DFT results

## rhombohedral AgNCO (R3m)
PBEsol results
hole mass (harmonic mean over directions): 1.220 m_e
shear modulus (Hill average): 3.51 GPa
Young's modulus (Hill average): 10.14 GPa
elastic constant C11: 30.39 GPa
elastic constant C12: 25.38 GPa

## rocksalt BaSe (Fm-3m)
PBE results
highest zone-centre vibration of the computed cell: 110.8 cm⁻¹
Poisson's ratio (Hill average): 0.254
longitudinal speed of sound in a polycrystal: 3.630 km/s
transverse speed of sound in a polycrystal: 2.086 km/s
elastic Debye temperature: 207.2 K

## cubic Cu2WTa (Fm-3m)
PBE results
remark: doubtful: it includes the strain energy of another functional's geometry
formation energy: 0.42 eV/atom

## trigonal GaBP2 (P3m1)
SevenNet-l3i5 (machine-learned potential) results
shear modulus (Hill average): 44.39 GPa
Young's modulus (Hill average): 115.2 GPa
elastic constant C11: 131.6 GPa
elastic constant C12: 69.41 GPa
elastic constant C13: 57.89 GPa
elastic constant C33: 242.6 GPa

## fcc Ir (Fm-3m), -1.5% biaxial strain in the (001) plane
optB86b-vdW results
density of states within about 0.2 eV of the Fermi level: 0.914 states/eV per atom
mean Fermi velocity: 7.926 10⁵ m/s
Drude plasma energy (mean over directions): 10.71 eV
Drude plasma energy (in the basal plane): 10.63 eV
Drude plasma energy (along c): 10.86 eV
resistivity times mean free path, ρλ (mean over directions): 3.655 10⁻¹⁶ Ω m²
measured: Ir (Fm-3m): product of resistivity and mean free path = 3.8 10⁻¹⁶ Ω m² (film, 295 K, by Fuchs' model, Fuchs-Sondheimer fit of resistivity against thickness)

## cubic Ru2Mg (Fd-3m)
PW91 results
density of states within about 0.2 eV of the Fermi level: 1.328 states/eV per atom

## B1 CsH
GW (G0W0@PBE) results
calculated band gap: 4.16 eV
measured: band gap = 4.4 eV (at zero pressure)

## hexagonal ordered Hf0.5Zr0.5N (P-6m2)
r2SCAN results
volume: 11.8 Å³/atom

## rocksalt NaF
GW (G0W0@PBE) results
calculated band gap: 10.71 eV
measured: band gap = 11.5 eV

## cubic ordered Ti0.5Zr0.5Ni (Fm-3m)
PBEsol results
density of states within about 0.2 eV of the Fermi level: 1.299 states/eV per atom
mean Fermi velocity: 3.143 10⁵ m/s

## tetragonal Hf4CN2 (I4/mmm)
PET-MAD-S 1.6 (machine-learned potential) results
formation energy: -1.49 eV/atom

## rhombohedral Ca2N (R-3m), +0.75% isotropic strain within the (0001) plane
PBEsol results
density of states within about 0.2 eV of the Fermi level: 0.306 states/eV per atom
mean Fermi velocity: 4.527 10⁵ m/s
Drude plasma energy (mean over directions): 2.665 eV
Drude plasma energy (in the basal plane): 3.195 eV
Drude plasma energy (along c): 0.939 eV
resistivity times mean free path, ρλ (mean over directions): 31.67 10⁻¹⁶ Ω m²
measured: unstrained Ca2N (R-3m): plasma energy = 2.78 eV (Drude-Lorentz fit to reflectivity)

## magnesite (MgCO3) (R-3c), +0.8% biaxial strain in the (10-10) plane
PBEsol results
volume: 9.4 Å³/atom
measured: unstrained MgCO3 (R-3c): volume = 9.29 Å³/atom (diffraction)

## cubic ZnO (F-43m), +2% isotropic strain within the (111) plane
PBEsol results
shear modulus (Hill average): 41.42 GPa
Young's modulus (Hill average): 112.5 GPa
energy relative to the unstrained cell: 6.125 meV/atom
mean in-plane stress, positive in tension: 4.838 GPa
Poisson's ratio (Hill average): 0.358
measured: unstrained ZnO (P63mc): shear modulus = 45.5 GPa (single crystal, 298 K), Young's modulus = 116 GPa (ceramic, 298 K, 1.8% porosity); unstrained ZnO (wurtzite, P63mc): Poisson's ratio = 0.35 (single crystal, average computed from measured stiffnesses)

## orthorhombic HfSi2 (Cmcm), fixed TiSi2 cell
r2SCAN results
density of states within about 0.2 eV of the Fermi level: 0.165 states/eV per atom

## γ-CuI
rSCAN results
electron effective mass: 0.18 m_e
measured: electron mass = 0.3 m_e (from emission band temperature shift, exciton-electron collision emission)

## tetragonal ordered AlAs0.5Sb0.5 (P-4m2), +2% (001) biaxial strain, out-of-plane dimension fixed
PBEsol+SOC results
lowest optical phonon at the zone centre (negative if imaginary): 79.06 cm⁻¹

## B2 AgSc
r2SCAN results
electron-phonon coupling constant λ: 0.378
electrons' mean free path at 300 K: 5.372 nm

## hexagonal diamond Si (P63/mmc)
PBE0@PBE results
calculated band gap: 1.59 eV
measured: band gap = 1.2 eV (4-layer polytype, optical transmission)

## tetragonal IrO2 (P42/mnm), +2.4% (001) biaxial strain, out-of-plane dimension fixed
PBEsol results
resistivity at 300 K: 9.7 μΩ cm
measured: unstrained IrO2 (P42/mnm): resistivity = 30 μΩ cm (295 K)

## BN (P-6m2), -1.5% biaxial strain in the (0001) plane
rev-vdW-DF2 results
calculated smallest direct gap: 4.522 eV
measured: BN (hexagonal (h-BN), P63/mmc): smallest direct gap = 6.4 eV (film, 300 K, photocurrent spectroscopy)

## tetragonal HfSiC2 (P-4m2), -1% axial strain in the [100] direction
LDA results
volume: 12.7 Å³/atom

## monoclinic ordered Ta0.5Nb0.5P (Pc)
HSE06 results
remark: doubtful: it includes the strain energy of another functional's geometry
energy of mixing from NbP and TaP in the I41md structure: -1.727 meV/atom

## antifluorite Rb2S (Fm-3m), under an applied pressure of 8 GPa
PBEsol results
shear modulus (Hill average): 5.14 GPa
Young's modulus (Hill average): 14.90 GPa
elastic constant C11: 59.43 GPa
elastic constant C12: 43.24 GPa
elastic constant C44: 3.76 GPa

## alpha-CsCl (Pm-3m), under an applied pressure of 6 GPa
LDA results
volume: 26.5 Å³/atom
measured: CsCl (Pm-3m) at ambient pressure: volume = 34.84 Å³/atom (diffraction)

## NaCl-type RbI
GLLB-SC results
electron effective mass: 0.37 m_e
measured: electron mass = 0.72 m_e (polaron mass, cyclotron resonance)

## defect chalcopyrite CdGa2Te4 (I-4)
HSE06@PBE results
calculated band gap: 1.76 eV

## Ru2Al3 (I4/mmm)
r2SCAN results
volume: 13.5 Å³/atom

## NbAlC (P4/nmm)
PET-MAD-S 1.6 (machine-learned potential) results
remark: doubtful: the cell is unstable against strain in DFT
shear modulus (Hill average): 88.93 GPa
Young's modulus (Hill average): 230.8 GPa
elastic constant C11: 315.2 GPa
elastic constant C12: 200.8 GPa
elastic constant C13: 124.2 GPa
elastic constant C33: 233.6 GPa

## L10 PdZn (P4/mmm)
PET-OMAD-S (machine-learned potential) results
shear modulus (Hill average): 58.52 GPa
Young's modulus (Hill average): 155.7 GPa
elastic constant C11: 234.7 GPa
elastic constant C12: 96.65 GPa
elastic constant C13: 134.9 GPa
elastic constant C33: 177.1 GPa

## L12 Al3Sc, under an applied pressure of 5 GPa
LDA results
lowest optical phonon at the zone centre (negative if imaginary): 263.5 cm⁻¹

## Y2C electride (R-3m)
LDA results
volume: 21.6 Å³/atom
measured: volume = 22.71 Å³/atom (diffraction)